Calculated properties

At the r²SCAN level, Ac3MnSi5 [P-62m] shows a modulus of elasticity in shear of 55 GPa and an elastic modulus (E) of 134 GPa. At the r²SCAN level, Hf1 Li1 S8 W3 [No. 194] shows a modulus of elasticity in shear of 36 GPa and an elastic modulus (E) of 87 GPa. According to r2SCAN+rVV10, Ge31ReTe8Se24 [R3m] has a modulus of elasticity in shear of 22 GPa and an elastic modulus (E) of 55 GPa. According to r²SCAN, portlandite (Ca(OH)2) has a modulus of elasticity in shear of 23 GPa and an elastic modulus (E) of 57 GPa. As measured, Ca(OH)2 (P-3m1) has a shear modulus of 21.2 GPa (single crystal, Brillouin scattering) and a Young's modulus of 38 GPa.